Simulation summary

| Compound | Space group | System | observed | Method | Remark | Result |
|---|---|---|---|---|---|---|
| beta-cobalt metal | - | - | Co (cubic close-packed (fcc), nanocrystalline, Fm-3m): ordered moment = 1.8 μB (film, 21.6 nm, for Co, 300 K, SQUID magnetometry) | DFT (LDA) | - | electronic density of states near the Fermi level (within about 0.2 eV) 1.196 states/eV per atom; Fermi velocity averaged over the Fermi surface 3.614 10⁵ m/s; spin polarization near the Fermi level -67.69 %; largest atomic spin magnetic moment 1.626 Bohr magnetons |
| FeGaAl | I4mm | - | - | DFT (PBEsol) | - | atomic volume 12.5 Å^3/atom |
| C$_{14}$H$_{10}$Cl$_{4}$FeO$_{2}$S$_{7}$ | P-1 | at 4 GPa | - | rVV10 | doubtful: the cell isn't fully relaxed | largest atomic spin magnetic moment 3.644 Bohr magnetons |
| ordered In$_{1.5}$Al$_{1.5}$NAs$_{2}$ | P3m1 | - | - | DFT (r2SCAN) | - | electronic density of states near the Fermi level (within about 0.4 eV) 0.078 states/eV per atom |
| In$_{3}$GaAl$_{3}$P$_{7}$ | R3m | - | - | PET-MAD-S 1.6 (machine-learned potential) | - | formation energy from the elements -0.52 eV/atom |
| Rh$_{2}$CoAl$_{3}$ | P4/mmm | - | - | hybrid DFT (HSE06) | doubtful: it includes the strain energy of another functional's geometry | formation energy from the elements -1.11 eV/atom |
| ZrSnSSe$_{3}$ | Cm | - | - | rVV10 | - | formation energy from the elements -0.82 eV/atom |
| Fe$_{2}$Pt$_{5}$Zn | I4/mmm | spins ferromagnetic | - | r2SCAN+rVV10 | - | electronic density of states near the Fermi level (within about 0.4 eV) 0.638 states/eV per atom; spin polarization near the Fermi level -21.65 %; largest atomic spin magnetic moment 3.301 Bohr magnetons |
| Y$_{6}$NiGe$_{2}$ | P-62m | +2% biaxial strain in the (10-10) plane | - | hybrid DFT (HSE06) | - | calculated E$_{g}$ 0.00 eV |
| Rb$_{2}$KNb$_{3}$O$_{9}$ | P3m1 | at 3 GPa | - | WC | - | calculated direct band gap 2.706 eV |
| MnCo$_{2}$Ga$_{3}$ | P4/mmm | - | - | hybrid DFT (HSE06) | doubtful | formation energy from the elements -0.14 eV/atom |
| BaLaTi2O6 | P4/mmm | - | - | WC | - | electronic density of states near the Fermi level (within about 0.2 eV) 0.266 states/eV per atom |
| C$_{3}$H$_{6}$N$_{8}$ | P-1 | at 4 GPa | C3H6N8 (P-1) at ambient pressure: volume = 8.57 Å³/atom (150 K, diffraction) | r2SCAN+D3(BJ) | - | atomic volume 7.4 Å^3/atom |
| TaIrGe | P-43m | - | - | hybrid DFT (HSE06) | doubtful: it includes the strain energy of another functional's geometry | formation energy from the elements -0.47 eV/atom |
| LaY2Co4Ga2 | C2/m | +0.75% uniaxial strain along [001] | - | DFT (r2SCAN) | - | calculated E$_{g}$ 0.00 eV |
| C$_{6}$H$_{4}$BBrO$_{2}$ | C2/c | -1.5% biaxial strain in the (001) plane | - | rVV10 | - | calculated direct band gap 3.553 eV |
| ZrMnGe | I4/mmm | +1.5% uniaxial strain along [001] | - | DFT (PBEsol) | - | average transverse strain -0.392 % |
| Pd$_{2}$AgSn | P4/mmm | - | - | DFT (r2SCAN) | without LO-TO splitting | ω$_{max}$(Γ) 187 cm⁻¹ |
| ErSeI | Pmmn | +0.5% biaxial strain in the (001) plane | - | rVV10 | not the ground state | lattice parameter a 4.244 Å; cell length b 5.699 Å; c-axis length 8.595 Å; crystallographic density D$_{x}$ 5.961 g/cm³; nearest-neighbor distance averaged over all atoms 2.926 Å; minimum distance from I to its nearest neighbors 3.053 Å |
| NbMo$_{2}$Pt$_{2}$Ge$_{6}$ | Cm | - | - | PET-OMat-S (machine-learned potential) | - | formation energy from the elements -0.11 eV/atom |
| C$_{26}$H$_{10}$N$_{4}$Se$_{4}$ | P-1 | on the lattice of C26H10N4S4 | - | r2SCAN+rVV10 | - | calculated E$_{g}$ 0.35 eV |
| CuPbH$_{6}$ | R-3m | - | - | PET-OMat-S (machine-learned potential) | - | Voigt–Reuss–Hill shear modulus 10.74 GPa; VRH Young's modulus 29.30 GPa; elastic stiffness constant C$_{11}$ 54.34 GPa; elastic stiffness constant C$_{12}$ 32.06 GPa; elastic stiffness constant C$_{13}$ 21.90 GPa; elastic stiffness constant C$_{33}$ 61.54 GPa |
| C6H4F8N2O6 | P-1 | - | - | HISS | doubtful | direction-averaged hole mass m$_{h}$ (harmonic mean) 5.948 m_e |
| L12 VCo$_{3}$ | - | +2% biaxial strain in the (111) plane | unstrained VCo3 (Pm-3m): a = 3.562 Å (polycrystal, X-ray diffraction) | DFT (r2SCAN) | - | lattice parameter a 3.513 Å; crystallographic density D$_{x}$ 8.726 g/cm³; nearest-neighbor distance averaged over all atoms 2.460 Å; minimum distance from Co to its nearest neighbors 2.460 Å; longest Co bond length in the first coordination shell 2.508 Å; strain component in the direction normal to (111) -0.908 % |
| Zr$_{2}$CoNi$_{3}$Ge$_{3}$ | Amm2 | +2% biaxial strain in the (001) plane | - | DFT (r2SCAN) | - | longest Ni bond length in the first coordination shell 2.930 Å; strain component in the direction normal to (001) -1.432 % |
| RbInBiH | R3m | - | - | hybrid DFT (HSE06) | doubtful | direction-averaged hole mass m$_{h}$ (harmonic mean) 0.068 m_e |
| InTe | - | sheet, on the lattice of InSe | - | revTPSS | - | electron affinity (EA) 3.68 eV |
| NbSn3S3Se5 | P3m1 | at 1 GPa | - | HSE06+D3(BJ) | - | electronic density of states near the Fermi level (within about 0.4 eV) 0.249 states/eV per atom |
| CsTlRuF6 | F-43m | - | - | DFT (r2SCAN) | - | atomic volume 18.9 Å^3/atom |
| RuMo3 | P21/m | at 3 GPa | - | DFT (PBEsol) | - | atomic volume 14.9 Å^3/atom |
| Ruddlesden-Popper distrontium titanate | I4/mmm | - | density = 4.7 g/cm³, a = 3.88, c = 12.6 Å (K2NiF4 type, X-ray diffraction) | DFT (PBEsol) | - | crystallographic density D$_{x}$ 5.069 g/cm³; nearest-neighbor distance averaged over all atoms 2.100 Å; lattice parameter a 3.876 Å; c-axis length 12.52 Å; average Ti-site bond length (6 nearest neighbors) 1.953 Å |
| C10H12P2O4 | P-1 | at 2 GPa | - | r2SCAN+D3(BJ) | - | calculated E$_{g}$ 3.63 eV |